## zinc-blende SiC
SCAN results
lattice constant a: 4.352 Å
measured: a = 4.36 Å (β, cubic, 300 K)

## orthorhombic NiLiPO4 [Pnma]
HSE06+D3 results
remark: D3 may have made this false; without LO-TO splitting
highest zone-center phonon frequency: 1171 cm⁻¹

## trigonal ZrSeS [P3m1], using the r2SCAN-rVV10 relaxed structure
DFT-HSE06 results
theoretical least direct gap: 2.05 eV

## honeycomb IrLi2O3
DFT-PBEsol results
remark: without LO-TO splitting
highest zone-center phonon frequency: 617 cm⁻¹
measured: highest zone-centre phonon = 640 cm⁻¹ (powder, micro-Raman)

## enargite-type Cu3PS4
PBE0 results
theoretical least direct gap: 3.23 eV

## orthorhombic Li2GeO3 [Cmc21]
HSEsol results
formation energy: -2.1 eV per atom

## ThSi [Pnma]
DFT-HSE06 results
volume: 24 Å³ per atom
measured: volume = 24.08 Å³/atom (diffraction)

## monoclinic KSb [P21/c]
DFT-PBEsol results
theoretical band gap: 0.7 eV
measured: band gap = 0.9 eV

## argyrodite-type Ag7AsS6
DFT-PBE results
formation energy: -0.1 eV per atom
measured: formation enthalpy = -201 kJ/mol (by electromotive force measurements)

## monoclinic V2NaO4 [C2/c]
revTPSS results
spin moment of V: 1.02 μB

## orthorhombic Co2SiO4 [Pnma]
vdW-DF3-opt2 results
spin moment of Co: 2.42 μB
measured: ordered moment = 3.3 μB (orthorhombic, for Co, 4.2 K)

## hexagonal close-packed Os
vdW-DF2 results
volume: 15 Å³ per atom
measured: volume = 13.98 Å³/atom (diffraction)

## TiFe [Pm-3m]
r²SCAN+rVV10 results
lattice constant a: 2.930 Å
measured: a = 2.97 Å (ordered bcc)

## trigonal TaGa3Sr3Si2O14 [P321]
HSE06+D3 results
theoretical least direct gap: 6.02 eV

## cubic BaF2 [Fm-3m]
vdW-DF2 results
formation energy: -4.2 eV per atom
measured: formation enthalpy = -1207.1 kJ/mol (298 K)

## L10 PtFe
DFT-r2SCAN results
formation energy: -0.3 eV per atom
measured: formation enthalpy = -45.9 kJ/mol (give or take 0.02)

## 2H-WSe2
SCAN results
formation energy: -0.5 eV per atom
measured: formation enthalpy = -190 kJ/mol (at 298 K)

## GaF3 [R-3c], on the r2SCAN structure
HLE17 results
theoretical least direct gap: 6.42 eV
measured: band gap = 9.6 eV (rhombohedral)

## hexagonal Sc5Si3 [P63/mcm]
DFT-r2SCAN results
lattice constant a: 7.886 Å
lattice constant c: 5.835 Å
measured: a = 7.861, c = 5.812 Å (Mn5Si3 type)

## B2 TiOs [Pm-3m]
vdW-DF-cx results
lattice constant a: 3.066 Å
measured: a = 3.081 Å (B2)

## rock-salt NbC [Fm-3m]
rVV10 results
net magnetic moment: 0.0 μB per atom

## tetragonal Na3PS4 [P-421c]
DFT-r2SCAN results
remark: the highest of several in any direction
LO phonon at Γ: 558 cm⁻¹

## K3Mo10O30 [C2/m]
r²SCAN0 results
formation energy: -2.1 eV per atom

## delta-Er2S3
PBE0 results
remark: 4f levels left out
theoretical band gap: 3.0 eV
measured: band gap = 2.58 eV (monoclinic, single crystal)

## L12 AlNi3
r²SCANh results
volume: 11 Å³ per atom

## rock-salt LiBr [Fm-3m]
MS2 results
elastic constant C33: 53.3 GPa
elastic constant C44: 22.3 GPa
elastic constant C66: 22.3 GPa
measured: C44 = 19.1 GPa (single crystal, 298 K)

## Cu2ZnGeSe4 [I-4]
vdW-DF-cx results
volume: 22 Å³ per atom
measured: Cu2ZnGeSe4 (I-42m): volume = 21.73 Å³/atom (diffraction)

## K3GdF6 [P21/c]
revPBE results
spin moment of Gd: 6.79 μB

## cubic PbCsCl3 [Pm-3m]
LAK results
elastic constant C33: 58.6 GPa
elastic constant C44: 4.5 GPa
elastic constant C66: 4.5 GPa
measured: C44 = 5.04 GPa (by ultrasound)

## hexagonal V6BaO11 [P63/mmc]
DFT-r2SCAN results
cohesive energy: 6.19 eV per atom

## monoclinic CuO [C2/c]
BEEF-vdW results
volume: 11 Å³ per atom
measured: volume = 10.13 Å³/atom (diffraction)

## orthorhombic WAg2O4 [Pnn2]
DFT-HSE06 results
volume: 14 Å³ per atom